Computed values

When cotunnite-type BaBr2 is calculated with MACE-MPA-0 (a learned potential that was trained on PBE), at its own relaxed structure and not DFT's, the enthalpy of formation is -2.22 eV atom⁻¹. In the lab, it shows a formation enthalpy of -755.3 kJ/mol (298 K).

We ran PET-OMATPES (a learned potential that was trained on r²SCAN), at its own relaxed structure and not DFT's on YAl2 in Fd-3m and found that its enthalpy of formation is -0.58 eV atom⁻¹. In the lab, it shows a formation enthalpy of -160.4 kJ/mol (Calvet calorimetry).

When LaVO4 in P21/c is calculated with optB86b-vdW, the enthalpy of formation is -3.19 eV atom⁻¹.

We ran HSE06 on B2 RuAl in Pm-3m and found that its enthalpy of formation is -0.82 eV atom⁻¹. In the lab, it shows a formation enthalpy of -124.1 kJ/mol (powder, direct synthesis calorimetry).

When orthorhombic CuGeO3 in Pmma is calculated with PBE0, the enthalpy of formation is -1.34 eV atom⁻¹.

When Ti2AlC MAX phase in P6_3/mmc is calculated with OFR2, the enthalpy of formation is -0.80 eV atom⁻¹.

We ran LDA on Cs2SnI6 in Fm-3m and found that its enthalpy of formation is -0.92 eV atom⁻¹.

We ran PBEsol on BaLa2In2Se7 in Pbam and found that its enthalpy of formation is -1.46 eV atom⁻¹.

When C15 ZrFe2 in Fd-3m is calculated with optB88-vdW, the enthalpy of formation is -0.30 eV atom⁻¹. In experiments on it, the formation enthalpy is -75 kJ/mol.

We ran r²SCAN on BiPS4 in Ibca and found that its enthalpy of formation is -0.37 eV atom⁻¹.

We ran r²SCANh on NdAlGe in I41md and found that its enthalpy of formation is -0.82 eV atom⁻¹.

When dimorphite (As4S3) in Pnma is calculated with HSE06+D3, the enthalpy of formation is -0.07 eV atom⁻¹.